With rev-vdW-DF2, we obtain for B6N5P (P-62m) (at 3 GPa) a volume of 9 Å³ per atom.

Experiment gives Au (Fm-3m) a volume of 16.96 Å³/atom (diffraction). Calculations on body-centered cubic gold with optB88-vdW yield a volume of 18 Å³ per atom.